First-principles data

InTe (Pnnm) by PBEsol → volume per atom 29 Å3/atom [experimental value: InTe (Fm-3m): volume = 29.22 Å³/atom (diffraction)]
Hf<sub>3</sub>ZrO<sub>8</sub> (hafnium zirconium oxide) (No. 115) by SevenNet-l3i5 (machine-learned potential) → volume per atom 11 Å3/atom
PtAu intermetallic (No. 221) by r2SCAN → volume per atom 17 Å3/atom
Zr2N2S (P63/mmc), at 1.5 GPa by PBEsol → volume per atom 14 Å3/atom [experimental value: Zr2N2S (P63/mmc) at ambient pressure: volume = 14.47 Å³/atom (diffraction)]
FeVO<sub>4</sub> (iron vanadium oxide) (No. 65) by MACE-MPA-0 (machine-learned potential) → volume per atom 11 Å3/atom [experimental value: FeVO4 (Cmcm): volume = 11.86 Å³/atom (diffraction)]
Ge<sub>9</sub>Si (No. 160) by GFN1-xTB (tight binding) → volume per atom 24 Å3/atom
α-Sn (Fd-3m), +1.5% uniaxial strain along [111] by PET-MAD-S 1.6 (machine-learned potential) → volume per atom 36 Å3/atom [experimental value: unstrained Sn (Fd-3m): volume = 34.19 Å³/atom (diffraction)]
YSc<sub>2</sub>Ga<sub>2</sub>N<sub>5</sub> (yttrium scandium gallium nitride) (No. 44), ε_[001] = +0.8%, uniaxial by PET-OMAD-S+D3(BJ) (machine-learned potential) → volume per atom 11 Å3/atom
Mg3Sb2 (P-3m1), -0.75% biaxial strain in the (0001) plane by r2SCAN → volume per atom 26 Å3/atom [experimental value: unstrained Mg3Sb2 (P-3m1): volume = 26.18 Å³/atom (diffraction)]
rock-salt PbSe, ε_[110] = +1%, uniaxial by GFN1-xTB (tight binding) → volume per atom 26 Å3/atom [experimental value: unstrained PbSe (Fm-3m): volume = 28.71 Å³/atom (diffraction)]
ZnTe (zinc telluride) (No. 186), ε_[11-20] = +0.75%, uniaxial by PBEsol → volume per atom 28 Å3/atom [experimental value: unstrained ZnTe (F-43m): volume = 28.08 Å³/atom (diffraction)]
CsNaMgSe<sub>2</sub> (cesium sodium magnesium selenide) (No. 115) by PBEsol → volume per atom 32 Å3/atom
LaFe4P12 (Im-3), -1.6% uniaxial strain along [111] by PBE → volume per atom 14 Å3/atom [experimental value: unstrained LaFe4P12 (Im-3): volume = 14.13 Å³/atom (diffraction)]
TiNb3Co8 (P-4m2), -0.5% biaxial strain in the (001) plane by MACE-MPA-0 (machine-learned potential) → volume per atom 13 Å3/atom
Pb<sub>2</sub>ZrSnO<sub>6</sub> (lead zirconium tin oxide) (No. 123) by MACE-MPA-0 (machine-learned potential) → volume per atom 14 Å3/atom
CdI2-type HfSe<sub>2</sub>, (0001) biaxial strain, ε = +2% by PBE+rVV10L → volume per atom 26 Å3/atom